{"compound": "NbMoSeTe3", "space_group": "P3m1", "system": "-3% biaxial strain in the (0001) plane", "method": "rVV10", "volume [Å³ per atom]": 25.0}
{"compound": "Pd1 Pt4 W1", "space_group": "Pmmm", "method": "MACE-MPA-0 (machine-learned potential)", "volume [Å³ per atom]": 15.5}
{"compound": "As1 Li1 Sn1", "space_group": "R-3m", "system": "(10-10)-plane biaxial strain: -1%", "method": "r²SCAN", "volume [Å³ per atom]": 22.0}
{"compound": "Au1 Pd1", "space_group": "P-3m1", "method": "r²SCAN+SOC", "volume [Å³ per atom]": 16.2}
{"compound": "Co4 Pt1 Sc1", "space_group": "F-43m", "method": "r²SCAN+rVV10", "volume [Å³ per atom]": 12.8}
{"compound": "MgCu2O3", "space_group": "Pmmn", "method": "LDA", "volume [Å³ per atom]": 9.8, "experimental value": "volume = 9.94 Å³/atom (diffraction)"}
{"compound": "Mg2SiSe4", "space_group": "I-42m", "method": "r²SCAN+SOC", "volume [Å³ per atom]": 27.1}
{"compound": "B1 Ga1 In2 P4", "space_group": "Pm", "method": "PBEsol", "volume [Å³ per atom]": 19.9}
{"compound": "As1 Li3 S1 Se3", "space_group": "Cm", "method": "PBEsol", "volume [Å³ per atom]": 22.4}
{"compound": "C4 Ge1 Pb1 Si4", "space_group": "Cm", "method": "N12", "volume [Å³ per atom]": 13.0}
{"compound": "Ag1 Co1 Sn2", "space_group": "P-3m1", "method": "HSE06", "volume [Å³ per atom]": 19.6}
{"compound": "ordered Hg0.5Zn0.5S", "space_group": "R3m", "method": "AM05", "volume [Å³ per atom]": 22.4}
{"compound": "SrRh2As2", "space_group": "I4/mmm", "system": "+2.4% uniaxial strain along [001]", "method": "OFR2", "volume [Å³ per atom]": 19.7}
{"compound": "ordered Ga0.75Al0.25P", "space_group": "P3m1", "method": "LDA", "volume [Å³ per atom]": 19.8}
{"compound": "8H-SiC", "space_group": "P63mc", "system": "+1% biaxial strain in the (0001) plane", "method": "GFN1-xTB (tight binding)", "volume [Å³ per atom]": 11.5, "experimental value": "unstrained SiC (8-layer polytype, P63mc): volume = 10.34 Å³/atom (diffraction)"}
{"compound": "BaIn2O4", "space_group": "Fd-3m", "method": "PBEsol", "volume [Å³ per atom]": 16.0, "experimental value": "BaIn2O4 (P21/c): volume = 14.68 Å³/atom (diffraction)"}